According to hybrid DFT (HSE06), Bi₁₂Ga₁₁NiO₄₈ in Cmmm, No. 65 has a V/N of 11.6 Å³/atom.

At the DFT (r2SCAN) level, BaCu₂GeS₂Se₂ in Ama2, No. 40 shows an electronic dielectric permittivity εel (r2SCAN meta-GGA) of 7.28.

According to DFT (r2SCAN), MgSe₂Zn in P4̄m2, No. 115 has a net spin moment of 0.00 Bohr magnetons per atom.

According to DFT (PBEsol), H₇Rh₈ in Fm3̄m, No. 225 has a V/N of 8.3 Å³/atom.

At the r2SCAN+rVV10 level, MgTe in P4₂/mnm, No. 136 shows a net spin moment of 0.00 Bohr magnetons per atom.

At the r2SCANh level, AgO₃Ta in R3̄c, No. 167 shows a calculated electronic band gap of 3.21 eV.

According to DFT (r2SCAN), the (230) face of wurtzite-stannite CdCu₂Se₄Si (remark: perhaps lowered by a distortion) has a surface energy per unit area of 0.30 J m⁻².

At the r2SCAN+U level, La₂NiO₄ in Cmce, No. 64 shows a largest atomic magnetic moment of 1.61 μB, a saturation magnetisation μ_0M_s of 0.00 T and an energy by which FM order is favored over the best competing order of -120 meV per magnetic atom. In experiments on it, the ordered moment is 1.7 μB (for Ni, roughly, by neutron diffraction).